Calculated properties

[r2SCAN meta-GGA] CaSnN₂ (P4/nmm): calculated min. direct gap = 1.555 eV [expt.: CaSnN2 (R-3m): band gap 2.3 eV (UV-vis diffuse reflectance)]
[HSE06 hybrid DFT] MgCdZnSe3 (P63mc), at 1.5 GPa: calculated min. direct gap = 2.206 eV, optical transition energy (median) = 6.803 eV
[evGW0@r²SCAN] BaYLiSe₃ (Cmcm): calculated min. direct gap = 3.057 eV
[evGW0@PBEsol] K₅AuAs₂ (R3̄m): calculated min. direct gap = 1.903 eV
[HSE06+D3(BJ)] LiCuBi₂O₂S₂ (P4̄m2): calculated min. direct gap = 1.764 eV, directionally averaged hole effective mass (harmonic mean) = 0.873 mₑ, optical transition energy (median) = 5.804 eV
[HSE06 hybrid DFT] Mg2Cd5Te7 (R3m), +2.25% biaxial strain in the (0001) plane, other dimensions held: calculated min. direct gap = 1.657 eV, total energy per atom referenced to zero strain = 8.876 meV per atom, mean biaxial stress (tension positive) = 1.877 GPa
[HSE06 hybrid DFT] LaBi₂O₄I (P4/mmm): calculated min. direct gap = 2.461 eV
[HSE06@PBE] Zn₂Cd₂SSeTe₂ (Amm2), (001) plane strained biaxially by -0.8%: calculated min. direct gap = 1.310 eV